Calculations on α-strontium monouranate with r2SCAN+rVV10 yield a volume per atom of 14 Å^3/atom. Calculations on K2MgH4 (space group I4/mmm) with r2SCAN+rVV10 yield a volume per atom of 15 Å^3/atom. Measurements on K2MgH4 (I4/mmm) find a volume of 15.82 Å³/atom (diffraction). With r2SCAN+rVV10, we obtain for Zn2F5 (space group Immm) a volume per atom of 12 Å^3/atom. Calculations on L12 MgPt3 with PBE yield a volume per atom of 16 Å^3/atom. Experiment gives MgPt3 (P4/mmm) a volume of 14.00 Å³/atom (diffraction). Calculations on BiNbO4 (bismuth orthoniobate) (space group I41/a) with r2SCAN yield a volume per atom of 13 Å^3/atom. As measured, BiNbO4 (P-1) has a volume of 13.55 Å³/atom (diffraction). Calculations on CsWB3O8 (space group P1) with r2SCAN yield a volume per atom of 16 Å^3/atom. With r2SCAN+rVV10, we obtain for La2Zn5Sn (space group Cmcm) a volume per atom of 21 Å^3/atom. Experimentally, La2Zn5Sn (Cmcm) has a volume of 21.76 Å³/atom (200 K, diffraction). With r2SCAN, we obtain for Ca3PbSn2 (space group Cmcm) a volume per atom of 31 Å^3/atom.